Calculated properties

With PET-MAD-S 1.6 (machine-learned potential), we obtain for TaNb2TiC4 in No. 10 a formation energy from the elements of -0.82 eV per atom. Calculations on NaFeNb2O6 in P4/mmm with LAK (remark: doubtful: it includes the strain energy of another functional's geometry) yield a formation energy from the elements of -2.22 eV per atom. Calculations on hafnium tetraiodide (HfI4) in No. 13 with PBE+D3(BJ) yield a volume of 39.8 A^3/atom. Measurements on HfI4 (C2/c) find a volume of 40.23 Å³/atom (diffraction). Calculations on NiAgSn8 in C222 with WC yield a D(E) averaged from about 0.2 eV below to about 0.2 eV above E_F of 0.403 states/eV per atom. Calculations on MgLaScO4 in I4mm with PBE yield a calculated E_g of 2.62 eV. With PBEsol, we obtain for AgSbSSe in No. 11 a ρ_calc of 6.582 g/cm^3, an avg. NN distance r_NN of 2.728 angstrom, a cell parameter a of 6.643 angstrom, a b of 4.004 angstrom, a c-axis length of 6.884 angstrom and a lattice parameter β (conventional cell) of 110.1 °. With EAM (force field), we obtain for CoNiCu2 in P4mm a bulk elastic modulus of 137 GPa. Calculations on T2-MgAl2C2 in P-3m1 (-1.6% biaxial strain in the (11-20) plane) with GLLB-SC yield a calculated E_g (direct) of 4.252 eV.